Calculated properties

Q: What does SevenNet-0 (machine-learned potential) give for Sr2TiSnO6 in P4/mmm?
A: The volume is 13.1 Å³/atom.

Task: estimate the MACE-MPA-0 (machine-learned potential) result for ordered Sr0.5Ba0.5Hf0.5Zr0.5O3 in P4/mmm.
Answer: volume 14.8 Å³/atom

Q: What does LDA give for PtCuSn2 in P-3m1 (+1% biaxial strain parallel to (0001))?
A: The volume is 18.8 Å³/atom.

Q: What does GFN1-xTB (tight binding) give for ordered Al0.75In0.25P in Amm2 (atomic ordering with Imm2 symmetry)?
A: The volume is 22.7 Å³/atom.

Q: What does PET-OMat-S (machine-learned potential) give for CsSnI2Br perovskite in P4/mmm ([100] axis strained uniaxially by -2%)?
A: The volume is 46.2 Å³/atom.

Task: estimate the PBE+U result for EuRu4P2 in P42/mnm.
Answer: volume 15.5 Å³/atom

Q: What does PBEsol give for rock-salt silver bromide?
A: The volume is 22.9 Å³/atom.
As measured, it has a volume of 24.07 Å³/atom (diffraction).

Q: What does MACE-MPA-0 (machine-learned potential) give for W3Mo2CrN6 in C2/m (-1.2% biaxial strain parallel to (001))?
A: The volume is 9.6 Å³/atom.

Q: What does PW91 give for ordered Sn0.125Ge0.625Si0.25 in P3m1?
A: The volume is 24.3 Å³/atom.

Task: estimate the PET-OMat-S (machine-learned potential) result for CoNiGeSi in P2_1/m.
Answer: volume 12.7 Å³/atom

Q: What does GFN1-xTB (tight binding) give for ordered Sn0.375Si0.125Ge0.5 in Cm?
A: The volume is 26.9 Å³/atom.

Task: estimate the PBEsol result for Y3InN4 in R-3m.
Answer: volume 13.8 Å³/atom

Task: estimate the MACE-MPA-0 (machine-learned potential) result for ordered Sn0.6Ge0.3Si0.1 in R3m (-0.8% biaxial strain parallel to (0001)).
Answer: volume 29.8 Å³/atom

Task: estimate the LDA result for bcc titanium.
Answer: volume 15.9 Å³/atom
In the lab, Ti (Im-3m) shows a volume of 17.68 Å³/atom (298 K, diffraction).

Q: What does GFN1-xTB (tight binding) give for Ir7Ni in C2/m (+1.2% biaxial strain parallel to (100))?
A: The volume is 15.1 Å³/atom.

Q: What does PBE give for Ba2PbSnSe6 in P4/mmm?
A: The volume is 33.2 Å³/atom.

Q: What does PET-OMat-S (machine-learned potential) give for LiCuBi in F-43m?
A: The volume is 21.4 Å³/atom.

Task: estimate the r2SCAN result for Pt6Si5 in P2_1/m.
Answer: volume 15.3 Å³/atom

Q: What does PBEsol give for ordered Ba0.5Sr0.5ZrO3 in P4/mmm?
A: The volume is 14.4 Å³/atom.

Q: What does optB88-vdW give for In3Ge2 in R-3m?
A: The volume is 25.4 Å³/atom.

Q: What does GFN1-xTB (tight binding) give for 6H-silicon carbide (P63mc starting geometry)?
A: The volume is 11.3 Å³/atom.
Measurements on it find a volume of 10.36 Å³/atom (6-layer polytype, diffraction).

Q: What does r2SCAN give for PdNi6Cu2Sn3 in P-3m1 (at 4.5 GPa)?
A: The volume is 12.9 Å³/atom.

Task: estimate the PBE result for Ce2Co2AlAs in P4mm.
Answer: volume 19.4 Å³/atom

Q: What does r²SCAN+D3(BJ) give for Ti2Re2SSe7 in P3m1?
A: The volume is 21.0 Å³/atom.